Computed values

Task: estimate the HSE06 result for the tetragonal NiCoCaGe₂ (100) surface (I-4m2) (5.9 Å film) (remark: doubtful: it includes the strain energy of another functional's geometry).
Answer: surface energy 1.31 J/m2

Task: estimate the HSE06 result for W-site vanadium in tetragonal Mo₃WTa (I4mm) (1 in 5).
Answer: substitution energy -0.28 eV

Q: What does r2SCAN+D3(BJ)-ATM give for Sr_Ba in rhombohedral OsBaF₆ (R-3m) (1 in 4)?
A: The net spin moment of the cell is 8 μB and the largest spin moment on one atom is 1.209 μB.

Task: estimate the rev-vdW-DF2 result for monoclinic AlGaSe₃ (C2/m) (remark: without LO-TO splitting).
Answer: highest zone-center phonon frequency 353 cm-1

Q: What does HSEsol give for the trigonal Ni₂LaBaAs₂ (11-20) surface (P-3m1) (6.2 Å film)?
A: The work function is 3.42 eV.

Task: estimate the MACE-MPA-0 (machine-learned potential) result for tetragonal Ni₆Fe₆Co₃Mn (I4mm).
Answer: transverse speed of sound in a polycrystal 2.911 km/s and elastic Debye temperature 430.0 K

Q: What does HSE06 give for a neutral Cl interstitial in Sn2F3Cl (P213) (24-atom cell, from the pure elements)?
A: The formation energy is 0.59 eV.

Task: estimate the PBEsol result for a thin film exposing the (100) face of SnAs (about 8 Å thick, with In for the outermost Sn).
Answer: mean distance to the nearest neighbour 2.652 Å, height between the outermost atoms 6.567 Å and distance from a replaced site to the nearest atom of the rest of the film 2.636 Å

Q: What does HSE06 give for the monoclinic ordered Ga₀.₅Al₀.₅As₀.₅Sb₀.₅ (010) surface (Cm) (10.6 Å film)?
A: The calculated band gap is 0.00 eV.

Task: estimate the HSEsol result for monoclinic Al₂O₃ (C2/c).
Answer: calculated smallest direct gap 6.442 eV
As measured, Al2O3 (R-3c) has a band gap of 9.57 eV (at an unstated temperature, by vacuum ultraviolet spectroscopy).

Q: What does AM05 give for Sr_Y (next to 6 Ag and 4 Au) in tetragonal Ag₃AuY₂ (P4mm) (1 in 8)?
A: The density of states within about 0.4 eV of the Fermi level is 0.392 states/eV per atom.

Q: What does r2SCAN give for the monoclinic GaLa₃Si (010) surface (P2₁/m) (4.9 Å film) (remark: doubtful: it includes the strain energy of another functional's geometry)?
A: The surface energy is 0.85 J/m2.

Q: What does WC give for the tetragonal Co₅Ta₄ (100) surface (I4/mmm) (16.0 Å film)?
A: The density of states within about 0.2 eV of the Fermi level is 0.945 states/eV per atom.

Task: estimate the PBEsol result for In2MnZr2S6 (C2/m) (remark: not the ground state).
Answer: elastic Debye temperature 280.8 K

Task: estimate the r2SCAN result for Zn substituting for Mg in MgAl2O4 spinel (Fd-3m) (1 in 8).
Answer: lattice constant a 8.084 Å, mean distance from the doped site to its 4 nearest neighbours 1.945 Å and change in volume per atom -0.023 %

Task: estimate the LDA result for the trigonal AlZnPd₄Zr₂ (10-10) surface (P-3m1) (3.7 Å film).
Answer: work function 4.30 eV

Task: estimate the LDA result for the tetragonal AlPdCaSi₂ (100) surface (I-4m2) (6.1 Å film) (remark: doubtful).
Answer: density of states within about 0.2 eV of the Fermi level 0.483 states/eV per atom

Task: estimate the HSE06 result for Ge_Sn in tetragonal Sn₂Ca₆NF (I4/mmm) (1 in 6).
Answer: calculated widest gap near the Fermi level 0.633 eV and calculated gap between filled and empty levels 0.633 eV

Q: What does PBEsol give for Sb substituting for Cr in CrPt5P (P4/mmm) (1 in 4)?
A: The density of states within about 0.4 eV of the Fermi level is 0.638 states/eV per atom, the spin polarisation near the Fermi level is 59.13 %, the net spin moment of the cell is 10.99 μB and the largest spin moment on one atom is 3.191 μB.

Q: What does HSE06 give for orthorhombic NbCuCs₂S₄ (Fddd)?
A: The formation energy is -1.23 eV/atom.

Q: What does PBEsol give for the cubic InNb₄Te₄Se₄ (001) surface (F-43m) (5.5 Å film)?
A: The density of states within about 0.2 eV of the Fermi level is 0.812 states/eV per atom.

Q: What does r2SCAN give for the (001) surface of Ba2HfO4 (I4/mmm) (6.7 Å film)?
A: The surface energy is 0.60 J/m2.

Q: What does optB88-vdW+SOC give for O substituting for N in Ca2BeN2 (I4/mmm) (1 in 10)?
A: The calculated widest gap near the Fermi level is 0.969 eV and the calculated gap between filled and empty levels is 0.000 eV.

Q: What does r2SCAN give for P_S (4-fold site) in orthorhombic CdPb₂S₃ (Imm2) (1 in 15)?
A: The lattice constant a is 4.153 Å, the lattice constant b is 17.18 Å, the lattice constant c is 4.198 Å, the mean distance from the doped site to its 4 nearest neighbours is 2.734 Å and the change in volume per atom is -2.103 %.